Calculated properties

Al6CaEu2Ge6 (space group P-31m), biaxially strained by -4.5% in the (0001) plane, cell otherwise fixed; r2SCAN; magnetic moment 0.92 μ_B/atom
Ge3Se2SnTe2 (space group Pm); rev-vdW-DF2 (remark: without LO-TO splitting); ω_max(Γ) 187 cm^-1
Hf2Hg3Rh (space group P4mm); PET-MAD-S 1.6 (machine-learned potential); ΔE_f -0.23 eV/atom
P2Pb3Se6 (space group P-3), uniaxial strain ε = +1% along [1-100]; PBEsol; hole conductivity effective mass (directional harmonic mean) 0.280 m₀; strain energy per atom 0.152 meV/atom; σ (uniaxial, tension positive) 0.190 GPa
Sc3Sn (space group Pm-3m); PET-OMat-S (machine-learned potential); mean atomic volume 23.0 Å^3/atom
Ag2CdS2Se2Sn (space group P1); WC (remark: doubtful: it includes the strain energy of another functional's geometry); energy relative to the Fmm2 ordering 79.23 meV/atom
HI2La (space group R3m); r2SCAN+D3(BJ); ΔE_f -1.71 eV/atom
Cd3Y2O6 (space group R3m); r2SCAN; electron band mass 0.29 m₀
CaCu2Mg2N6Si2Sr (space group C2); r2SCAN; electron band mass 0.44 m₀
C7Ta3V2W2 (space group R3m); PBEsol; near-Fermi-level density of states (DOS, window half-width ≈ 0.4 eV) 0.452 states/eV per atom
InOSc3 (space group Pm-3m); MACE-MPA-0 (machine-learned potential); incompressibility 93 GPa
Br5Rb2V (space group I4mm); PBEsol; near-Fermi-level density of states (DOS, window half-width ≈ 0.2 eV) 0.830 states/eV per atom; DOS spin polarization near E_F 100 %; largest atomic spin magnetic moment 1.864 Bohr magnetons
NNbO2Pb (space group P4/mmm); HSE06; computed E_g (direct) 0.595 eV
Hg3Te7Zn4 (space group Cm); M05-2X; computed E_g (direct) 3.491 eV
AlFeSn (space group I4mm); LDA; magnetic moment 0.32 μ_B/atom
Zr3GeO8 (space group I-42m), +3.6% shear strain between [001] and [110]; HSE06+BSE; binding energy of the lowest zero-momentum exciton 0.565 eV; lowest bright exciton energy 5.542 eV; refractive index n at 589 nm with electron-hole interaction 2.230
CuMg4Pd7Zr4 (space group Cm); PBEsol; ΔE_f -0.58 eV/atom
Sc3Hf2N4 (space group R-3m); PET-OMat-S (machine-learned potential); mean atomic volume 13.0 Å^3/atom
NiMo7 (space group P4/mmm), on the lattice of TiMo7; PBEsol; near-Fermi-level density of states (DOS, window half-width ≈ 0.2 eV) 0.894 states/eV per atom
Al4As4B3N3 (space group R3m); PBEsol; near-Fermi-level density of states (DOS, window half-width ≈ 0.4 eV) 0.195 states/eV per atom
C7Ge8Sn (space group P3m1); rev-vdW-DF2; near-Fermi-level density of states (DOS, window half-width ≈ 0.4 eV) 0.212 states/eV per atom
Al4Fe3 (space group C2/m); PBEsol+DMFT; computed electronic band gap 0.00 eV
C4H6O2 (space group Fdd2), under an applied pressure of 4 GPa; HSE06+BSE (remark: doubtful: the result may have an error that comes from the set-up or the analysis); lowest bright exciton energy 5.546 eV
Ru2Cu7 (space group Immm); MACE-MPA-0 (machine-learned potential); mean atomic volume 12.6 Å^3/atom
Co3RhSc4 (space group P4/mmm); r2SCAN (remark: doubtful: the average over energy may be far from the value at the Fermi level itself, and can even change the other way); near-Fermi-level density of states (DOS, window half-width ≈ 0.2 eV) 0.418 states/eV per atom
SrLaAgZn (space group Pm); PBEsol; near-Fermi-level density of states (DOS, window half-width ≈ 0.4 eV) 0.947 states/eV per atom
AlBGa4N4Sb2 (space group Cm); HSE06; near-Fermi-level density of states (DOS, window half-width ≈ 0.4 eV) 0.109 states/eV per atom
C6H8B2Se4 (space group P-1); r2SCAN+D3(BJ); electron band mass 2.10 m₀
Hf5Cd4Al (space group P4/mmm); HSE12s+SOC; mean atomic volume 20.7 Å^3/atom
Cl4S2Sb4SeTe (space group Cm); PET-OMat-S+D3(BJ) (machine-learned potential) (remark: doubtful: it relaxed to a cell whose proportions differ from the given one's by over 8%); incompressibility 22 GPa
AlCu5Hg2 (space group I4/mmm); r2SCAN; near-Fermi-level density of states (DOS, window half-width ≈ 0.2 eV) 0.244 states/eV per atom
corundum-type O3V2, (11-20) plane strained biaxially by +1%; LDA; computed electronic band gap 0.00 eV [expt.: unstrained O3V2 (monoclinic, antiferromagnetic insulator, C2/c): band gap = 0.75 eV (single crystal, optical conductivity)]